Calculated properties

A freestanding sheet of 2H-MoTe2 (2 monolayers) was studied in DFT-PBE, where its calculated E_gap equals 1.04 eV. In experiments on MoTe2 (P63/mmc), the optical gap is 1.1 eV (nanostructure, 1 layer, absorption spectrum). Within MACE-MPA-0 (machine-learned potential), Sn4S5Te2Se [#8] is found to have a cell volume per atom of 27.1 Å^3/atom. Within MACE-MPA-0 (machine-learned potential), a neutral S vacancy in a sheet of TaS2 (36-atom cell, S-rich) is found to have a defect formation enthalpy ΔH_f of 2.54 eV. Within DFT-PBE, a neutral Sb-on-In antisite in InSbTe3 [#2] (supercell size: 30 atoms, reference: pure elements) is found to have a defect formation enthalpy ΔH_f of 0.45 eV. A neutral Ge-on-Si antisite (site 3 of 7) in GeSi7 [#1] (in the germanium-rich limit, using a cell of 32 atoms) was studied in DFT-PBE (remark: doubtful: it includes the strain energy of another functional's geometry), where its defect formation enthalpy ΔH_f equals 0.12 eV. The (0 1 0) facet of MnP-type PdGe [#62] (3.6 Å thick film) was studied in DFT-PBEsol, where its electronic density of states near the Fermi level (within about 0.4 eV) equals 0.521 states/eV per atom. Within DFT-PBE, alpha-Si3N4 [#159] is found to have a unit-cell parameter a of 7.814 Å and a unit-cell edge length c of 5.663 Å. Experimentally, Si3N4 (P31c) has a = 7.765, c = 5.622 Å (α). The (11-20) surface of InGaN2 [P3m1] (5.0 Å film) was studied in HSE06@PBE, where its calculated smallest direct gap equals 1.626 eV. In the lab, In0.5Ga0.5N (alloy, wurtzite, P63mc) shows a band gap of 1.75 eV (film, 295 K, optical absorption). Within PET-MAD-S 1.6 (machine-learned potential), a neutral missing C atom (next to 6 Ti) in WTi3C4 [#166] (supercell size: 32 atoms, reference: pure elements) is found to have a defect formation enthalpy ΔH_f of 1.00 eV. Within DFT-PBEsol, CrNiSe2 [#164] is found to have a unit-cell parameter a of 3.597 Å and a unit-cell edge length c of 5.541 Å. A neutral missing Cl atom in PbFCl [#59] (-2% biaxial strain in the (100) plane, 24-atom supercell) was studied in DFT-PBEsol, where its net μ_spin per cell equals 1 μB and its largest local spin magnetic moment μ_spin equals 0.027 μB. Hf2TiC3 [P-3m1] was studied in DFT-PBE, where its electronic density of states near the Fermi level (within about 0.4 eV) equals 0.144 states/eV per atom.